Calculated properties

tetragonal NaZnSn [P4/nmm] / PBE / formation energy: -0.12 eV/atom
Na2Mg(PO4)F [Pbcn] / r2SCAN / net magnetization: 0.00 μB per atom
tetragonal Mg5Pd [P4/mmm] / r2SCAN / α_sol (flat surface): 12 % / Q_LSP (−ε′/ε″) at 532 nm: 3.10 / reflectance at 532 nm: 87 % / visible light transmittance of a film 10 nm thick: 31 %
tetragonal Dy2Tl5In [P4/mmm] / r2SCAN / V/N: 26.0 Å^3/atom
orthorhombic BaInAsS [Cmc21] / r2SCAN / calculated bandgap energy: 0.84 eV
orthorhombic BaBiAuO2 [Cmcm], start: r²SCAN / G0W0@r2SCAN / minimum direct G0W0 band gap (r2SCAN starting point): 3.19 eV / difference between the direct and fundamental band gaps (G0W0 from r2SCAN): 0.19 eV
rhombohedral LiBiTe2 [R-3m] / r2SCAN+rVV10 / crystallographic density Dx: 6.67 g cm⁻³ / signed distance to the hull of all other phases (positive above): 4 meV/atom / energy of cohesion: 2.88 eV/atom
monoclinic RbAsH2 [C2] / DD-r2SCANH with spin-orbit coupling / calculated bandgap energy: 4.08 eV
orthorhombic sodium tetrafluoroaluminate [Pnma] / r2SCAN / V/N: 11.6 Å^3/atom; vs measured: NaAlF4 (Cmcm): volume = 11.84 Å³/atom (diffraction)
IrSbAs [P21/c] / r2SCAN / crystallographic density Dx: 10.76 g cm⁻³ / signed distance to the hull of all other phases (positive above): 108 meV/atom / energy of cohesion: 4.60 eV/atom; vs measured: density = 11.04 g/cm³ (arsenopyrite, 298 K)
orthorhombic SmMn3Sb3 [Cmcm] / r2SCAN / formation energy: -0.43 eV/atom
Cu2HgSiSe4 [Pmn21] / r2SCAN / V/N: 22.5 Å^3/atom